Calculated properties

We ran PBE on a 2D slab of ZrTiSe$_{4}$ (-1.6% biaxial strain in its plane) and found that its average nearest-neighbor distance is 2.595 Å, its vertical height h between the lowest and highest atoms is 3.233 Å, its d$_{min}$(Zr–first shell) is 2.669 Å and its longest Zr–neighbour distance in the first coordination sphere is 2.672 Å.
We ran PBEsol on Ge$_{3}$Sc$_{2}$Se$_{3}$Te$_{3}$ (space group C2/m) and found that its theoretical E$_{g}$ is 0.0 eV.
When MnFeAl$_{2}$ (space group P4/mmm) (-0.5% uniaxial strain along [100]) is calculated with optB86b-vdW, the N(E) within ~0.2 eV of E$_{F}$ is 0.794 states/eV per atom, the mean Fermi speed is 2.688 10⁵ m/s, the spin polarization near the Fermi level is -56.15 % and the maximum site-projected spin moment is 2.136 μB.
When Zr$_{4}$CdAlC$_{2}$ (space group P$\bar{6}$m2) (-0.75% biaxial strain in the (0001) plane) is calculated with PBE, the lattice strain Δd/d$_{0}$ of the (0001) planes is 0.408 %.
When LiCuIn2Se4 (space group I-4) (-1.5% biaxial strain in the (001) plane, other dimensions held) is calculated with MS2, the theoretical E$_{g}$ is 0.8 eV. Experiment gives unstrained LiCuIn2Se4 (alloy, I-42d) a band gap of 1.5 eV.
When TiSiC$_{2}$ (space group P6$_{3}$mc) (+1.5% biaxial strain in the (0001) plane) is calculated with PET-MAD-S 1.6 (machine-learned potential) (remark: without LO-TO splitting), the highest Γ-point phonon frequency is 814 1/cm.
We ran PBEsol+U on Pb$_{2}$HfTiO$_{6}$ (space group Imm2) and found that its m$_{h}$* (harmonic average over directions) is 0.498 m0.
When Mo$_{4}$SSe$_{7}$ (space group P3m1) (-1.5% biaxial strain in the (0001) plane, other dimensions held) is calculated with HSE06@PBE, the theoretical E$_{g}$ is 1.0 eV.
When 6R-calcium disilicide is calculated with revPBE, the formation energy per atom is -0.4 eV per atom. Experiment gives it a formation enthalpy of -151 kJ/mol (C12, 298 K).
We ran PBE on a 2D slab of hafnium disulphide and found that its average nearest-neighbor distance is 2.555 Å, its vertical height h between the lowest and highest atoms is 2.890 Å, its unit-cell parameter a is 3.650 Å and its ⟨d⟩ from the Hf site to its 6 NNs is 2.555 Å.
We ran PBE on B2 ZrRu (space group Pm$\bar{3}$m) (+2.4% biaxial strain in the (001) plane, other dimensions held) and found that its N(E) within ~0.2 eV of E$_{F}$ is 0.346 states/eV per atom, its mean Fermi speed is 5.872 10⁵ m/s, its E(ε) − E(0) is 27.42 meV per atom and its half-trace of the in-plane stress tensor (compression negative) is 9.819 GPa.
When scandium mononitride (space group F$\bar{4}$3m) (on the lattice of InN) is calculated with HSE06, the theoretical E$_{g}$ is 3.6 eV. When unstrained ScN (Fm-3m) is measured, the band gap is 0.9 eV.